First-principles data

Measurements on Cu0.5Fe0.5Cr2S4 (alloy, spinel, Fd-3m) find a Curie temperature of 340 K (polycrystal, measured at 5 kOe). Within r2SCAN linear response, Monte Carlo, thiospinel CuFeCr4S8 is found to have a Curie temperature from linear response of 348 K. When Na2ZnAlF7 (Imma) is measured, the volume is 11.93 Å³/atom (diffraction). Within DFT-r2SCAN, Na2ZnAlF7 (sodium zinc aluminum fluoride) [Imma, #74] is found to have an atomic volume of 11.9 A^3/atom. Within r2SCAN+rVV10, NaCrP2Se6 [C2, #5] (remark: the magnetic order is undecided) is found to have a net spin moment of 0.30 μB/atom. Within DFT-PBE, cubic perovskite EuMoO3 is found to have a compression modulus of 183 GPa.